Within DFT (r2SCAN), orthorhombic Fe5Co6Al [Immm, No. 71] is found to have a lowest energy change on exchanging the positions of two dissimilar atoms of -0.06 eV.

The (111) facet of half-Heusler NbCoSb [F-43m, No. 216] was studied in r²SCAN+rVV10, where its γ_surf equals 1.43 J/m2.

Mg2SnSiAs4 [I-4] was studied in r²SCAN+rVV10, where its volume equals 25.2 Å³/atom.

Within DFT (PBEsol), the (310) facet of tetragonal Zr5RuSb2 [I4/mcm, No. 140] is found to have a γ_surf of 1.48 J/m2.

Within RPA, on RPBE's structures, the (001) facet of orthorhombic GaZr6N4 [Cmcm, No. 63] is found to have a CO adsorption energy E_ads calculated within the random-phase approximation (RPA) of -2.62 eV.

The (213) surface of Ti2RhAl [I4/mmm] was studied in DFT (r2SCAN), where its E_vac − EF equals 4.00 eV.

Within DD-r²SCANH with spin-orbit coupling, rhombohedral magnesium orthotellurate (Mg3TeO6) [R-3, No. 148] is found to have a calculated electronic band gap of 7.05 eV.

Within r²SCAN+rVV10, orthorhombic AgSbTe [Pnma, No. 62] is found to have a total magnetic moment per atom of 0.00 Bohr magnetons per atom.

orthorhombic Ba2ZnSb2 [Ibam, No. 72] was studied in hybrid DFT (HSE06), where its calculated direct band gap equals 1.02 eV.

hexagonal Al4SiC4 [P6_3mc, No. 186] was studied in DFT (r2SCAN) (remark: no self-trapped carrier was found), where its self-trapping energy EST of a hole equals 0.00 eV.

tetragonal Mn8Co [I4/mmm, No. 139] was studied in DFT (r2SCAN), where its calculated density equals 6.54 g/cm^3, its energy relative to the most stable decomposition products equals 34 meV atom⁻¹, its cohesive energy equals 3.44 eV/atom and its density of states at the Fermi level equals 0.73 per eV per atom.

monoclinic Ba2Pt2In [C2/c, No. 15] was studied in DFT (r2SCAN), where its volume equals 27.6 Å³/atom.

When AgReO4 (I41/a) is measured, the volume is 14.18 Å³/atom (297 K, diffraction). Within hybrid DFT (HSE06), scheelite-type silver perrhenate is found to have a volume of 14.9 Å³/atom.

Within DFT (r2SCAN), tetragonal Sr2NiIrO6 [I4/m, No. 87] is found to have an enthalpy of formation of -1.94 eV/atom.

Within DFT (r2SCAN), monoclinic Y2CoMnO6 [P2_1/c, No. 14] is found to have a maximum magnetic moment on an individual atom of 2.59 Bohr magnetons, a saturation magnetization of 0.00 T and an energy gain of the FM state over the most stable alternative spin configuration of -1 meV per magnetic atom.

The (101) facet of monoclinic Ta5W [C2/m, No. 12] was studied in r²SCAN+rVV10, where its E_vac − EF equals 4.96 eV.

In experiments on Ag3PS4 (Pmn21), the band gap is 2.43 eV (powder, diffuse reflectance). Ag3PS4 [Pmn21] was studied in DFT (r2SCAN), where its calculated direct band gap equals 1.52 eV.

Within DFT (r2SCAN), Zr2Al3 [Cmmm] (remark: the magnetic order is undecided) is found to have a maximum magnetic moment on an individual atom of 0.12 Bohr magnetons, a saturation magnetization of 0.05 T, a modulus of the electron spin polarization P(EF) of 15 % and an energy gain of the FM state over the most stable alternative spin configuration of 2.6 meV per magnetic atom.

Mg5Pd6Bi [Cmmm] was studied in DFT (r2SCAN), where its total magnetic moment per atom equals 0.00 Bohr magnetons per atom.

Within r²SCAN+rVV10, orthorhombic Mg2CdTeSe2 [Imm2, No. 44] is found to have a total magnetic moment per atom of 0.00 Bohr magnetons per atom.

Within DFT (r2SCAN), HfCo2Si2 [I4/mmm] is found to have a calculated density of 8.98 g/cm^3, an energy relative to the most stable decomposition products of -9 meV atom⁻¹, a cohesive energy of 5.72 eV/atom and a density of states at the Fermi level of 0.40 per eV per atom.

orthorhombic BaYCuS3 [Cmcm, No. 63] was studied in DFT (r2SCAN), where its optical dielectric constant calculated with r2SCAN equals 6.03.

The (331) surface of In2V2O7 [Fd-3m] was studied in r²SCAN+U+rVV10, where its γ_surf equals 1.22 J/m2.

tetragonal Be16OSe8S7 [I-42m, No. 121] was studied in r²SCANh, where its calculated electronic band gap equals 3.43 eV.